HSEsol run on MnCr2O4 (I41md), +3% biaxial strain in the (100) plane, other dimensions held finished: theoretical band gap = 3.8 eV [measured: unstrained MnCr2O4 (Fd-3m): band gap = 2.5 eV (single crystal, 10 K, optical conductivity onset from reflectivity)]
TPSS run on ordered Hf0.5Zr0.5H2 (Fd-3m) (remark: doubtful: it includes the strain energy of another functional's geometry) finished: formation energy = -0.6 eV per atom
DFT-PBE run on Al2CdO6Zn2 (R3m) finished: mean electron effective mass = 0.30 electron masses
DFT-PBE run on ordered Ge0.875Si0.125 (P3m1), +1% biaxial strain in the (0001) plane, other dimensions held finished: energy relative to the unstrained cell = 2.348 meV/atom, mean in-plane stress, positive in tension = 1.520 GPa